Simulation summary

Experimentally, CsGeI3 (R3m) has a volume of 42.79 Å³/atom (293 K, diffraction). According to DFT-PBEsol, rhombohedral CsGeI3 has a volume of 40.0 Å3/atom.

At the PET-OMat-S (machine-learned potential) level, trigonal PtSi4C4Sn (No. 156) shows a volume of 13.0 Å3/atom.

At the DFT-PBEsol level, orthorhombic Ga3In2BSb6 (No. 25) shows a volume of 28.4 Å3/atom.

Experimentally, unstrained FeNi (P4/mmm) has a volume of 11.49 Å³/atom (diffraction). At the DFT-HSE06 level, L10 FeNi (uniaxial strain ∥ [100]: -3%) shows a volume of 11.7 Å3/atom.

At the PET-OMat-S (machine-learned potential) level, orthorhombic AlIn3P3Sb (No. 25) shows a volume of 27.2 Å3/atom.

At the r2SCAN+rVV10 level, trigonal AlSbSiS (No. 156) shows a volume of 25.6 Å3/atom.

At the DFT-PBEsol level, hexagonal Al5Si (No. 189) shows a volume of 15.9 Å3/atom.

According to DFT-r2SCAN, trigonal RhNa2O2F (No. 164) has a volume of 11.1 Å3/atom.

At the N12 level, Y2Au3Zn (R-3m) shows a volume of 20.1 Å3/atom.

According to DFT-PBEsol, Zr2Co2Ag (Immm) has a volume of 16.0 Å3/atom.

According to MS0, γ′-AlNi3 (No. 221) has a volume of 10.8 Å3/atom.

According to SevenNet-l3i5 (machine-learned potential), Ba4SbAs3O14 (C2/m) has a volume of 14.1 Å3/atom.

According to r2SCAN+rVV10, Ti4V (I4/m) has a volume of 16.3 Å3/atom.

At the DFT-PBEsol level, monoclinic Hg3PI3 (No. 6) shows a volume of 35.0 Å3/atom.

According to SOGGA, tetragonal ordered NaBr0.5Cl0.5 (No. 123) has a volume of 23.8 Å3/atom.

At the CAM-B3LYP level, AuCuAl2Se4 (I-4) shows a volume of 23.4 Å3/atom.